First-principles data

When Ti0.5Zr0.5O2 (Pbcn) is measured, the refractive index is 2.2 (film, at 500 nm). When monoclinic ordered Ti0.5Zr0.5O2 (space group C2/m) is calculated with HSE, the E_onset (α = 10 μm⁻¹) is 5.028 eV, the reflectance (589 nm) is 12.86 %, the real part of the complex refractive index at 589 nm is 2.118, the absorption index k at 589 nm is 0.000, the real part of the complex refractive index at 193 nm is 2.176 and the absorption index k at 193 nm is 1.283.

In the lab, Ga2S3 (Cc) shows a density of 3.7 g/cm³. We ran r²SCAN on monoclinic Ga2S3 (space group Cm) and found that its a-axis length is 16.03 Å, its unit-cell edge length b is 3.676 Å, its lattice parameter c is 8.977 Å, its density is 3.253 g/cm³, its avg. NN distance rNN is 2.238 Å and its conventional-cell β is 114.6 °.

When orthorhombic Au2CoGeS4 (space group Pmn2_1) (spins ferromagnetic) is calculated with SCAN+rVV10, the maximum site-projected spin moment is 2.375 Bohr magnetons.

We ran r²SCAN on orthorhombic MnCoSi (+3% biaxial strain in the (001) plane) and found that its magnetization M is 1.3 Bohr magnetons per atom.

When Nb3WC2N2 (space group P3m1) is calculated with WC, the electronic density of states near the Fermi level (within about 0.2 eV) is 0.257 states/eV per atom.

We ran r²SCAN on tetragonal TaGeAs (space group P4/nmm) and found that its density is 10.73 g/cm³, its avg. NN distance rNN is 2.667 Å, its a-axis length is 3.588 Å, its lattice parameter c is 7.894 Å and its average As-site bond length (9 nearest neighbors) is 2.885 Å.

We ran GGA-PBEsol on Mo6SnPb (space group P4/mmm) and found that its cell volume per atom is 17 Å^3/atom.

When orthorhombic Fe2YO (space group Imma) is calculated with PBEsol+DMFT, the maximum long-time d-shell magnetic moment in the paramagnetic phase is 1.255 Bohr magnetons, the largest instantaneous d-shell magnetic moment is 2.024 Bohr magnetons and the quasiparticle mass enhancement factor m*/mb is 2.807.

When hexagonal ZrS2 (space group P6_3mc) is calculated with HSE06+D3 (remark: doubtful: differences from other cells or methods may come from unequal k-meshes, smearings or other settings), the conduction-band effective mass is 0.72 mₑ.

We ran GGA-PBEsol on tetragonal Ti5Mn4Cu (space group P4/mmm) and found that its electronic density of states near the Fermi level (within about 0.2 eV) is 1.029 states/eV per atom.

When triclinic ordered LiIn0.5Al0.5S0.5Se1.5 (space group P1) is calculated with PBE0, the theoretical band-gap energy is 4.0 eV.

We ran GGA-PBEsol on tetragonal UNi2P2 (space group I4/mmm) (+2.25% uniaxial strain along [110], other dimensions held) and found that its avg. NN distance rNN is 2.387 Å, its minimum first-shell distance around P is 2.263 Å and its longest P bond length in the first coordination shell is 2.394 Å.

We ran HSE on orthorhombic B5NPAs3 (space group Imm2) and found that its cell volume per atom is 11 Å^3/atom.

We ran PET-MAD-S 1.6 (machine-learned potential) on In3Al2N4As (space group Imm2) (+1.6% biaxial strain in the (001) plane) and found that its cell volume per atom is 15 Å^3/atom.

We ran r²SCAN on Ti2V2C3 (space group R3m) (at 12 GPa) and found that its cell volume per atom is 10 Å^3/atom.

When CeNiAlGa3 (space group Cmcm) is calculated with MACE-MPA-0 (machine-learned potential), the compression modulus is 83 GPa.

When monoclinic ordered RuAs1.5P0.5 (space group Pm) is calculated with HSE, the theoretical direct gap Eg,dir is 1.589 eV.

We ran SevenNet-0 (machine-learned potential) on scheelite-type BaWO4 (space group I41/a) (-2% biaxial strain in the (100) plane) and found that its cell volume per atom is 17 Å^3/atom.

When orthorhombic H4CuO2Cl2 (space group Pmna) is calculated with PBEsol0, the maximum site-projected spin moment is 0.722 Bohr magnetons.

When hexagonal InNi5 (space group P-62m) is calculated with WC (remark: doubtful: it includes the strain energy of another functional's geometry), the formation enthalpy is 0.0 eV/atom.

In experiments on unstrained VAu4 (I4/m), the ordered moment is 1 μB (for V, pulsed-field magnetization). We ran GGA-PBEsol on VAu4 (space group C2/m) (+3% biaxial strain in the (100) plane) and found that its electronic density of states near the Fermi level (within about 0.4 eV) is 0.780 states/eV per atom, its maximum site-projected spin moment is 2.078 Bohr magnetons, its strain energy is 13.88 meV/atom and its ⟨σ∥⟩ (tension positive) is 4.159 GPa.

We ran r²SCAN on Ba2LaRuO6 (space group R-3) (+1.6% uniaxial strain along [1-100], other dimensions held) and found that its magnetization M is 0.3 Bohr magnetons per atom.

We ran B3LYP on tetragonal CsPbBr3 (space group P4/mbm) (-3% uniaxial strain along [001], other dimensions held) and found that its theoretical direct gap Eg,dir is 3.144 eV.

When orthorhombic ordered Sr0.5Ca0.5NbO3 (space group Pmn2_1) (+2.25% uniaxial strain along [010]) is calculated with r²SCAN, the theoretical band-gap energy is 0.0 eV.